## Mg3Zn5O8 (Cm), Ga substituting for Zn (site 2 of 4), 1 in 10
DFT-r2SCAN results
substitution energy: 0.32 eV

## NiSrO2(001) surface (Cmcm), film thickness 5.6 Å
DFT-PBEsol results
density of states within about 0.2 eV of the Fermi level: 0.615 states/eV per atom
spin polarisation near the Fermi level: -99.39 %
largest spin moment on one atom: 0.650 μB

## rucklidgeite (Bi2PbTe4), 2D sheet, 1-layer
optB88-vdW results
hole mass (harmonic mean over directions): 0.325 m_e

## tetradymite-type Bi2Se2Te, 2D sheet, 1-layer
HSE06@PBE results
calculated band gap: 1.71 eV
experiment: bulk Bi2Se2Te (alloy, R-3m): band gap 0.25 eV (ARPES at 10-80 K)

## cubic Laves phase Au2Na
DFT-r2SCAN results
density of states within about 0.4 eV of the Fermi level: 0.252 states/eV per atom

## tetragonal TiSrO3, Vac_O[0] center (4-fold site), supercell of 40 atoms
rSCAN results
remark: doubtful: the moment doesn't fit the electron count, so bands are partly filled on this k-mesh
net spin moment of the cell: 0.707 μB
largest spin moment on one atom: 0.108 μB

## ordered Hf0.5Zr0.5(11-20) surface (P-6m2), film thickness 7.9 Å
DFT-r2SCAN results
calculated band gap: 0.00 eV

## W3MoSi8 (Immm), (010) surface, 7.9 Å film
DFT-PBE results
mean distance to the nearest neighbour: 2.550 Å
distance between the film's outermost nuclei: 6.367 Å
shortest distance between two atoms: 2.531 Å

## TaTiO4 (Cmmm), (010) surface, 13.6 Å film
DFT-PBE results
surface energy: 0.41 J/m2

## zinc blende ZnS(110) surface, film thickness 5.7 Å
HSE06@PBE results
calculated band gap: 3.44 eV
experiment: bulk ZnS (zinc blende, F-43m): band gap 3.68 eV (direct, bulk)

## ordered MgSe0.5Te0.5 (Pmn21), Sb_Te center, 1 out of 8
DFT-r2SCAN results
net spin moment of the cell: 0.998 μB
largest spin moment on one atom: 0.274 μB

## SnSi4C5 (P3m1), neutral Sn vacancy, 40-atom cell
revPBE+D3(BJ) results
remark: doubtful: the moment doesn't fit the electron count, so bands are partly filled on this k-mesh
calculated widest gap near the Fermi level: 0.211 eV
calculated gap between filled and empty levels: 0.000 eV

## fcc Rh(001) surface, film thickness 20.9 Å
DFT-PBEsol results
surface energy: 2.74 J/m2

## GaInSSe (P3m1), 2D sheet, 1-layer
DFT (LDA) results
mean electron mass: 0.19 m_e

## gamma-CuTi
DFT-PBEsol results
density of states at the Fermi level: 0.619 states/eV per atom
mean Fermi velocity: 3.908 10⁵ m/s

## C(10-11) surface (R-3), H-capped slab of thickness 3.9 Å
DFT-PBE results
electron affinity: 0.43 eV

## Sb2SeTe2 (Pm)
MACE-MPA-0+D3(BJ) (machine-learned potential) results
bulk modulus: 33 GPa
experiment: Sb2SeTe2 (R-3m): bulk modulus 44 GPa (powder, high-pressure X-ray diffraction)

## WGeSi(001) surface (Cmcm), film thickness 11.5 Å
DFT-PBE results
work function: 4.33 eV

## NbTiSi2(100) surface (Immm), film thickness 3.6 Å
DFT-PBEsol results
remark: doubtful: it includes the strain energy of another functional's geometry
surface energy: 2.23 J/m2

## NaCl-type LuN(001) surface, film thickness 7.1 Å
SevenNet-l3i5 (machine-learned potential) results
surface energy: 1.17 J/m2

## rutile-type SiO2, Al_Si center, 1 out of 8
DFT (LDA) results
lattice constant a: 4.185 Å
lattice constant c: 2.689 Å
mean distance from the doped site to its 6 nearest neighbours: 1.845 Å
change in volume per atom: 1.675 %

## MoWSe3Te (Pmn21), 2D sheet, 1-layer
HSEsol results
remark: doubtful
electron affinity: 3.90 eV

## Al6As2PSb3 (Cm)
SCAN results
hole mass (harmonic mean over directions): 0.224 m_e

## PdPtSi2(100) surface (Pmn21), film thickness 7.1 Å
DFT-PBEsol results
work function: 4.87 eV